cubic Cu₃Gd₃Sb₄ (I4̄3d), neutral Vac_Gd, 40-atom supercell, referenced to the pure elements; PBEsol; formation energy 4.24 eV
InAl3PAs3 (Pmm2); HSE06; theoretical widest gap near the Fermi level 1.913 eV; theoretical gap between filled and empty levels 1.913 eV
monoclinic Ni₂CoSe₄ (C2/m), (001) face, thickness t = 5.3 Å; HSE06 (remark: doubtful: it includes the strain energy of another functional's geometry); surface energy 0.81 J/m²
Zr4SiGeAs2Te4 (I-42m); rev-vdW-DF2; density 7.145 g/cm³; mean distance to the nearest neighbour 2.853 Å; lattice constant a 5.491 Å; lattice constant c 17.35 Å; mean distance from Ge to its 8 nearest neighbours 2.802 Å; mean distance from Si to its 8 nearest neighbours 2.788 Å
tetragonal Zr₃GeO₈ (I4̄2m), Pb_Ge, 1 out of 4; WC (remark: doubtful: it includes the strain energy of another functional's geometry); substitution energy 3.53 eV
RuFeIrSi (F-43m), (110) surface, 6.2 Å film; PBEsol; work function 4.95 eV
hexagonal Fe₂Mg (P6₃/mmc); HSE12; net magnetic moment 1.79 μB per atom
tetragonal BeLi₂GeSe₄ (I4̄); r2SCAN; elastic constant C44 33.01 GPa; highest zone-centre vibration of the computed cell 480.7 cm⁻¹; Poisson's ratio (Hill average) 0.287; longitudinal speed of sound in a polycrystal 4.232 km/s; transverse speed of sound in a polycrystal 2.313 km/s; elastic Debye temperature 275.3 K
tetragonal WCaO₄ (I4₁/a), (101) face, thickness t = 9.5 Å; HISS; electron affinity 1.08 eV
tetragonal In₁₁Ti₅ (P4mm), Ge_In (site 6 of 7), 1 out of 22; PBEsol; density of states within about 0.4 eV of the Fermi level 0.577 states/eV per atom
scheelite-type VScO₄, Zn_Sc, 1 out of 10; HSE06; theoretical widest gap near the Fermi level 3.784 eV; theoretical gap between filled and empty levels 0.000 eV; net spin moment of the cell 1 μB; largest spin moment on one atom 0.050 μB [experiment: undoped VScO4 (I41/amd): optical gap 3.49 eV (77 K, lowest band of the luminescence excitation spectrum)]
hexagonal Zn₆Y₂Ge₃ (P6̄2m); PET-MAD-S 1.6 (machine-learned potential); bulk modulus 86 GPa
tetragonal Ru₄MoHf₅ (P4/mmm), (101) face, thickness t = 6.3 Å; HSE06; density of states within about 0.2 eV of the Fermi level 0.503 states/eV per atom
Y3Ge2Si2 (C2/m), (001) surface, 20.0 Å film; HSE06; density of states within about 0.2 eV of the Fermi level 0.351 states/eV per atom
tetragonal PbZnSe₂ (P4/mmm); optB88-vdW; reflectance at 589 nm 56.52 %; extinction coefficient at 589 nm 3.413; refractive index at 193 nm 1.096; extinction coefficient at 193 nm 1.651
tetragonal Al₄Ti₂Sc (I4/mmm), neutral Al_Ti, supercell of 28 atoms; vdW-DF2; density of states within about 0.4 eV of the Fermi level 0.847 states/eV per atom